First-principles data

ordered ZnSnAs1.5Sb0.5 (No. 5) by LDA (remark: doubtful: it includes the strain energy of another functional's geometry) => formation energy -0.10 eV/atom
WTe2 (No. 12) by r2SCAN+rVV10 => density 9.157 g/cm³, mean distance to the nearest neighbour 2.747 Å, lattice constant a 14.84 Å, lattice constant b 3.497 Å, lattice constant c 6.288 Å, β of the conventional cell 102.7 °; vs experiment: WTe2 (Pmn21): density 9.43 g/cm³
CaNb2O6 (No. 12) by MACE-MPA-0 (machine-learned potential) (remark: without LO-TO splitting) => highest zone-center phonon frequency 814 cm-1; vs experiment: CaNb2O6 (Pbcn): highest zone-centre phonon 904 cm⁻¹ (powder, FT-Raman at room temperature)
GeSiC2 (P-4m2) by evGW0@PBEsol => calculated smallest direct gap 2.672 eV
MoCo (No. 51) by r2SCAN+rVV10 => density of states within about 0.4 eV of the Fermi level 0.908 states/eV per atom
Ag4CaSb2 (R-3m) by PBEsol => formation energy -0.29 eV/atom
CsKPdO2 (No. 12), on the lattice of KRbPdO2 by r2SCAN => lowest optical phonon at the zone centre (negative if imaginary) 62.35 cm⁻¹
HgTe (No. 216) by PBEsol (remark: doubtful) => mean lattice thermal conductivity at 300 K 2.282 W/(m K), mean lattice thermal conductivity at 300 K with a single isotope of each element 2.292 W/(m K); vs experiment: thermal conductivity 2 W/(m K) (sphalerite, 300 K)
Mg2Er (No. 141) by PBEsol => lattice constant a 6.045 Å, lattice constant c 8.547 Å, density 4.591 g/cm³, mean distance to the nearest neighbour 3.196 Å, mean distance from Er to its 16 nearest neighbours 3.583 Å
ordered Ga0.25In0.75As (No. 10) by r2SCAN+rVV10 => formation energy -0.07 eV/atom
NbAg4 (I4/m) by HSE06 => formation energy 0.39 eV/atom
HgCdSTe (R3m) by r2SCAN => elastic constant C44 11.36 GPa, Poisson's ratio (Hill average) 0.365, longitudinal speed of sound in a polycrystal 3.158 km/s, transverse speed of sound in a polycrystal 1.454 km/s, elastic Debye temperature 156.0 K